DFT results

We ran HSE on La2NiMnO6 (space group P2_1/c) and found that its heat of formation is -2.7 eV atom⁻¹. We ran r²SCAN on Rb2SnO2 (space group P2_12_12_1) and found that its heat of formation is -1.5 eV atom⁻¹. When BiSb3Se6 (space group P2_1/m) is calculated with r2SCAN+rVV10, the heat of formation is -0.3 eV atom⁻¹. We ran GGA-PBEsol on Hf4BN2 (space group R-3m) and found that its heat of formation is -1.3 eV atom⁻¹. We ran r2SCAN+rVV10 on Os3Te8 (space group R-3) and found that its heat of formation is 0.0 eV atom⁻¹. We ran r²SCAN on CsAsSe3 (space group P2_1) and found that its heat of formation is -0.6 eV atom⁻¹. We ran r2SCAN+rVV10 on LaNdTe3 (space group Pnma) and found that its heat of formation is -1.8 eV atom⁻¹. When TaGe2 (space group P6_222) is calculated with LDA, the heat of formation is -0.3 eV atom⁻¹. When CrNi27Si26 (space group Pm-3m) is calculated with GGA-PBEsol, the heat of formation is -0.4 eV atom⁻¹. When Mg7RuBe8Si16P32 (space group P1) is calculated with r²SCAN, the heat of formation is -0.4 eV atom⁻¹. We ran r²SCAN on melilite-type Sr2MgSi2O7 and found that its heat of formation is -3.2 eV atom⁻¹. As measured, Sr2MgSi2O7 (P-421m) has a formation enthalpy of -921.74 kcal/mol (298 K). We ran r²SCAN on La3Co4B4N3 (space group I4/mmm) and found that its heat of formation is -0.8 eV atom⁻¹. We ran r²SCAN on Sc2NiGe (space group P2_1/m) and found that its heat of formation is -0.7 eV atom⁻¹. We ran HSE06+D3 on BaAl2Te4 (space group P4/nbm) and found that its heat of formation is -1.0 eV atom⁻¹. When Ca3Cu3Ga8 (space group Immm) is calculated with r²SCAN, the heat of formation is -0.4 eV atom⁻¹. When La4Pb3 (space group I-43d) is calculated with r2SCAN+rVV10, the heat of formation is -0.8 eV atom⁻¹. As measured, La4Pb3 (I-43d) has a formation enthalpy of -489 kJ/mol (give or take 0.022, at 300 K, by direct isoperibol calorimetry).